Calculated properties

Formula & Space group & Case & Theory & Result & measured \\
\hline
FrCdCl3 & P63/mmc & - & DFT-r2SCAN & length of lattice vector a 7.487 Å; cell length c 6.508 Å; ρ 4.644 g/cm³; average nearest-neighbor distance ⟨dNN⟩ 2.864 Å & - \\
NbSnS₂Se₂ & P3̄m1, no. 164 & - & r2SCAN+D3(BJ) & length of lattice vector a 3.583 Å; cell length c 12.10 Å; ρ 5.351 g/cm³; average nearest-neighbor distance ⟨dNN⟩ 2.583 Å; d_min(Nb–first shell) 2.616 Å; longest Nb–neighbour distance in the first coordination sphere 2.616 Å & - \\
Mg3MoN4 & Pmn21 & - & DFT-HSE06 & length of lattice vector a 6.712 Å; lattice constant b 5.804 Å; cell length c 5.226 Å; ρ 3.669 g/cm³; average nearest-neighbor distance ⟨dNN⟩ 1.927 Å & - \\
CaYAu₂Ga₄ & Amm2, no. 38 & - & DFT-r2SCAN & length of lattice vector a 6.641 Å; lattice constant b 4.494 Å; cell length c 10.29 Å; ρ 8.670 g/cm³; average nearest-neighbor distance ⟨dNN⟩ 2.736 Å & - \\
1T-titanium ditelluride & - & - & r2SCAN+D3(BJ) & length of lattice vector a 3.781 Å; cell length c 6.538 Å; ρ 6.218 g/cm³; average nearest-neighbor distance ⟨dNN⟩ 2.761 Å; d_min(Ti–first shell) 2.761 Å; longest Ti–neighbour distance in the first coordination sphere 2.761 Å & a = 3.766, c = 6.491 Å (octahedral coordination), density 6.34 g/cm³ (hexagonal) \\
Cd₂HgS₂Se & P1, no. 1 & - & DFT-HSE06 & length of lattice vector a 4.095 Å; lattice constant b 7.282 Å; cell length c 10.37 Å; ρ 6.571 g/cm³; average nearest-neighbor distance ⟨dNN⟩ 2.478 Å & - \\
Sr₂Au₃Ge & R3̄m, no. 166 & (0001) plane strained biaxially by -1.5% & DFT-r2SCAN & length of lattice vector a 5.757 Å; cell length c 13.99 Å; ρ 10.41 g/cm³; average nearest-neighbor distance ⟨dNN⟩ 3.023 Å; d_min(Au–first shell) 2.863 Å; longest Au–neighbour distance in the first coordination sphere 3.374 Å & - \\
LaPtSbO₆ & P312, no. 149 & (0001) plane strained biaxially by +0.8% & DFT-r2SCAN & length of lattice vector a 5.316 Å; cell length c 5.161 Å; ρ 7.253 g/cm³; average nearest-neighbor distance ⟨dNN⟩ 2.055 Å; d_min(O–first shell) 2.003 Å; longest O–neighbour distance in the first coordination sphere 2.021 Å & - \\
BaSrH₃Br & C2/m, no. 12 & - & DFT-r2SCAN & length of lattice vector a 16.60 Å; lattice constant b 4.295 Å; cell length c 7.493 Å; ρ 4.272 g/cm³; average nearest-neighbor distance ⟨dNN⟩ 2.654 Å; β (conventional cell) 116.4 deg & - \\
InGaSTe & P3m1, no. 156 & - & r2SCAN+D3(BJ) & length of lattice vector a 3.970 Å; cell length c 8.286 Å; ρ 5.053 g/cm³; average nearest-neighbor distance ⟨dNN⟩ 2.573 Å; mean nearest-neighbour (NN) distance of tellurium for a coordination number of 3 2.767 Å & - \\
Al₄PAsSb₂ & P4̄m2, no. 115 & - & DFT-r2SCAN & length of lattice vector a 4.151 Å; cell length c 11.77 Å; ρ 3.745 g/cm³; average nearest-neighbor distance ⟨dNN⟩ 2.507 Å & - \\
In₂Al₂As₃Sb & R3m, no. 160 & - & DFT-r2SCAN & length of lattice vector a 4.239 Å; cell length c 41.82 Å; ρ 4.824 g/cm³; average nearest-neighbor distance ⟨dNN⟩ 2.546 Å; d_min(As–first shell) 2.449 Å; longest As–neighbour distance in the first coordination sphere 2.638 Å & - \\
manganese metal (Mn) & R3̄m, no. 166 & - & DFT-r2SCAN & length of lattice vector a 2.457 Å; cell length c 17.93 Å; ρ 8.755 g/cm³; average nearest-neighbor distance ⟨dNN⟩ 2.443 Å; d_min(Mn–first shell) 2.443 Å; longest Mn–neighbour distance in the first coordination sphere 2.457 Å & Mn (cubic): density 7.3 g/cm³ \\
CsNaMoCl₆ & P312, no. 149 & (0001) plane strained biaxially by +2.4% & DFT-r2SCAN & length of lattice vector a 6.994 Å; cell length c 7.418 Å; ρ 2.455 g/cm³; average nearest-neighbor distance ⟨dNN⟩ 2.567 Å; d_min(Na–first shell) 2.839 Å; longest Na–neighbour distance in the first coordination sphere 2.839 Å & - \\
MgScZr₂ & P4mm, no. 99 & - & DFT-r2SCAN & length of lattice vector a 3.217 Å; cell length c 9.022 Å; ρ 4.477 g/cm³; average nearest-neighbor distance ⟨dNN⟩ 3.189 Å & - \\
indium monosulfide (InS) & Pnnm, no. 58 & (001) plane strained biaxially by +0.5% & DFT-r2SCAN & length of lattice vector a 4.719 Å; lattice constant b 10.73 Å; cell length c 3.958 Å; ρ 4.870 g/cm³; average nearest-neighbor distance ⟨dNN⟩ 2.531 Å; d_min(S–first shell) 2.531 Å & InS (orthorhombic, Pnnm): a = 4.451, b = 10.65, c = 3.946 Å (single crystal, 275 K, single-crystal X-ray diffraction, on the paper's own axes); unstrained InS (Pnnm): density 5.18 g/cm³ \\
In5AlP4Sb2 & P3m1 & - & DFT-r2SCAN & length of lattice vector a 4.272 Å; cell length c 21.08 Å; ρ 4.827 g/cm³; average nearest-neighbor distance ⟨dNN⟩ 2.571 Å; d_min(Al–first shell) 2.363 Å; longest Al–neighbour distance in the first coordination sphere 2.546 Å & - \\
Al₅P₃As₂ & Cm, no. 8 & under an applied pressure of 2 GPa & DFT-PBEsol & length of lattice vector a 12.91 Å; lattice constant b 3.895 Å; cell length c 9.536 Å; ρ 3.005 g/cm³; average nearest-neighbor distance ⟨dNN⟩ 2.366 Å; mean distance between the aluminum site and the 4 closest atoms 2.385 Å & - \\
HfSnS₂Se₂ & P3̄m1, no. 164 & - & r2SCAN+D3(BJ) & length of lattice vector a 3.707 Å; cell length c 12.11 Å; ρ 5.985 g/cm³; average nearest-neighbor distance ⟨dNN⟩ 2.620 Å; mean nearest-neighbour (NN) distance of tin for a coordination number of 6 2.583 Å & - \\
SrAuAg & P1̄, no. 2 & - & DFT-PBEsol & length of lattice vector a 4.722 Å; lattice constant b 5.959 Å; cell length c 6.078 Å; ρ 9.030 g/cm³; average nearest-neighbor distance ⟨dNN⟩ 2.914 Å; mean nearest-neighbour (NN) distance of silver for a coordination number of 10 3.141 Å & - \\
AgZnInSe3 & P1 & - & DFT-r2SCAN & length of lattice vector a 4.155 Å; lattice constant b 6.018 Å; cell length c 7.268 Å; ρ 5.550 g/cm³; average nearest-neighbor distance ⟨dNN⟩ 2.500 Å; mean nearest-neighbour (NN) distance of indium for a coordination number of 4 2.608 Å & - \\
KBa₂SbO & P4/mmm, no. 123 & - & DFT-HSE06 & length of lattice vector a 5.396 Å; cell length c 5.272 Å; ρ 4.884 g/cm³; average nearest-neighbor distance ⟨dNN⟩ 2.888 Å & - \\
Cu₂Au₂Ag & C2/c, no. 15 & (001) plane strained biaxially by +0.75% & DFT-r2SCAN & length of lattice vector a 4.940 Å; lattice constant b 13.76 Å; cell length c 4.858 Å; ρ 13.68 g/cm³; average nearest-neighbor distance ⟨dNN⟩ 2.690 Å; d_min(Ag–first shell) 2.713 Å & - \\
MgSc₂In & Pmmm, no. 47 & - & DFT-r2SCAN & length of lattice vector a 3.276 Å; lattice constant b 4.276 Å; cell length c 6.465 Å; ρ 4.199 g/cm³; average nearest-neighbor distance ⟨dNN⟩ 3.134 Å & - \\
rhombohedral nickel carbide & - & (0001) plane strained biaxially by +1.2% & DFT-r2SCAN & length of lattice vector a 4.605 Å; cell length c 12.65 Å; ρ 8.062 g/cm³; average nearest-neighbor distance ⟨dNN⟩ 1.872 Å; d_min(Ni–first shell) 1.872 Å; longest Ni–neighbour distance in the first coordination sphere 1.872 Å & unstrained Ni3C (rhombohedral, R-3c): a = 4.553, c = 12.92 Å (hexagonal axes); unstrained Ni3C (trigonal, R-3c): density 7.957 g/cm³ \\
SnGe & C2/m, no. 12 & - & DFT-r2SCAN & length of lattice vector a 14.30 Å; lattice constant b 4.335 Å; cell length c 7.519 Å; ρ 5.530 g/cm³; average nearest-neighbor distance ⟨dNN⟩ 2.562 Å; β (conventional cell) 99.68 deg & - \\
KAgF₆ & R3̄m, no. 166 & under an applied pressure of 1.5 GPa & DFT-r2SCAN & length of lattice vector a 7.436 Å; cell length c 7.036 Å; ρ 3.858 g/cm³; average nearest-neighbor distance ⟨dNN⟩ 2.000 Å & - \\
Ca3Cu2Zn2P4 & P-3m1 & -4.5% uniaxial strain along [0001] & DFT-r2SCAN & length of lattice vector a 4.046 Å; cell length c 14.02 Å; ρ 4.195 g/cm³; average nearest-neighbor distance ⟨dNN⟩ 2.530 Å; d_min(Zn–first shell) 2.431 Å; longest Zn–neighbour distance in the first coordination sphere 2.463 Å & unstrained Ca3Cu2Zn2P4 (P-3m1): a = 4.034, c = 14.604 Å (diffraction) \\
InZnF₃ & Pm3̄m, no. 221 & - & DFT-HSE06 & length of lattice vector a 4.157 Å; ρ 5.482 g/cm³; average nearest-neighbor distance ⟨dNN⟩ 2.251 Å & - \\
Ti₄TaCu₃ & P4/mmm, no. 123 & - & DFT-r2SCAN & length of lattice vector a 2.825 Å; cell length c 15.11 Å; ρ 7.756 g/cm³; average nearest-neighbor distance ⟨dNN⟩ 2.702 Å & - \\
PbGe₂Te₃ & Cm, no. 8 & - & DFT-r2SCAN & length of lattice vector a 7.492 Å; lattice constant b 13.01 Å; cell length c 4.529 Å; ρ 6.535 g/cm³; average nearest-neighbor distance ⟨dNN⟩ 2.852 Å; β (conventional cell) 122.2 deg & - \\
Bi2O2Se & I4/mmm & +0.5% uniaxial strain along [001] & DFT-PBEsol & length of lattice vector a 3.871 Å; cell length c 12.21 Å; ρ 9.603 g/cm³; average nearest-neighbor distance ⟨dNN⟩ 2.506 Å; d_min(Se–first shell) 3.265 Å; longest Se–neighbour distance in the first coordination sphere 3.871 Å & unstrained Bi2O2Se (I4/mmm): a = 3.891, c = 12.21 Å (quoted from Boller 1973) \\